First-principles data

NbP (P$\bar{6}$m2)
functional: rSCAN
density of states within about 0.2 eV of the Fermi level: 0.248 states/eV per atom
mean Fermi velocity: 3.325 10⁵ m/s

In4P3As (Cm)
functional: DFT (PBEsol)
calculated smallest direct gap: 0.287 eV

In$_4$SeS$_3$ (P3m1)
functional: PBE+D3(BJ)
remark: without LO-TO splitting
highest zone-center phonon: 281 cm⁻¹

BaHfH6 (R-3m), at 3 GPa
functional: DFT (PBE)
density of states within about 0.2 eV of the Fermi level: 0.078 states/eV per atom

LaNbO$_4$ (P$\bar{4}$m2)
functional: DFT (PBEsol)
formation energy: -2.9 eV per atom

TiPtSi (Pnma), -4.5% biaxial strain in the (001) plane
functional: PET-MAD-S 1.6 (machine-learned potential)
energy relative to the unstrained cell: 59.01 meV/atom
mean in-plane stress, positive in tension: -14.90 GPa

In$_2$AlNAs$_2$ (P3m1), at 4.5 GPa
functional: optB88-vdW
density of states within about 0.2 eV of the Fermi level: 0.147 states/eV per atom

Sb$_2$Te$_3$ (Pnma)
functional: PBE+D3(BJ)
lowest optical phonon at the zone centre (negative if imaginary): 12.09 cm⁻¹

cubic SrTiO$_3$, -1% uniaxial strain along [110]
functional: rigid-ion Morse (force field)
energy relative to the unstrained cell: 0.979 meV/atom
uniaxial stress, positive in tension: -2.616 GPa

A7 Sb, at 2 GPa
functional: DFT (r2SCAN)
remark: doubtful
density of states within about 0.2 eV of the Fermi level: 0.081 states/eV per atom

Li$_2$InGaO$_4$ (P2/m)
functional: MACE-MPA-0 (machine-learned potential)
volume: 10 Å³ per atom

HfTa2C3 (I4/mmm), -0.8% uniaxial strain along [100]
functional: WC
density of states within about 0.2 eV of the Fermi level: 0.283 states/eV per atom

Cu$_2$HgSnS$_4$ (Pmn2$_1$)
functional: HSEsol
calculated band gap: 0.6 eV
measured: Cu2HgSnS4 (I-42m): band gap 0.9 eV (powder, diffuse reflectance)

Fe4MgNiO8 (R3m)
functional: LAK
remark: not the ground state
calculated band gap: 0.9 eV
measured: Fe4MgNiO8 (alloy, Fd-3m): band gap 1.92 eV (nanostructure, UV-visible spectroscopy)

SiPd (I$\bar{4}$m2)
functional: DFT (PBEsol)
calculated band gap: 0.0 eV
measured: SiPd (B31, Pnma): band gap 0 eV (a metal, no gap)

RbAsF$_6$ (R$\bar{3}$), -1.6% uniaxial strain along [0001]
functional: PBE+D3
remark: doubtful: this method may have relaxed the cell to another structure than the given one
calculated smallest direct gap: 4.531 eV

TiSiO$_4$ (F$\bar{4}$3m)
functional: DFT (PBE)
shear modulus (Hill average): 26.07 GPa
Young's modulus (Hill average): 72.57 GPa
highest zone-centre vibration of the computed cell: 1116 cm⁻¹

Cu$_3$In$_5$ (Pm), -1% biaxial strain in the (001) plane
functional: DFT (PBEsol)
longest distance from Cu to its first shell of neighbours: 3.296 Å
strain normal to the (001) plane: 1.157 %

Sc2GaN3 (P-3m1)
functional: DFT (PBE)
electron effective mass: 0.41 electron masses

Bi$_2$Te$_3$, two-dimensional crystal
functional: PET-OMat-S+D3(BJ) (machine-learned potential)
lowest optical phonon at the zone centre (negative if imaginary): 36.49 cm⁻¹

chalcopyrite AgAlSe$_2$, -4.5% biaxial strain in the (100) plane
functional: DFT (r2SCAN)
remark: without LO-TO splitting
highest zone-center phonon: 379 cm⁻¹

MgZn2O3 (P2/m)
functional: DFT (PBE)
lattice constant a: 5.270 Å
lattice constant b: 3.049 Å
lattice constant c: 7.456 Å
density: 5.629 g/cm³
mean distance to the nearest neighbour: 2.144 Å
β of the conventional cell: 90.07 °

CoPdNi$_2$Ge$_4$ (Pm)
functional: r²SCAN+rVV10
density of states within about 0.2 eV of the Fermi level: 0.304 states/eV per atom

Mg$_3$Zn$_2$CdS$_3$Se$_3$ (P31m)
functional: DFT (r2SCAN)
lattice constant a: 7.057 Å
lattice constant c: 6.592 Å
density: 3.791 g/cm³
mean distance to the nearest neighbour: 2.424 Å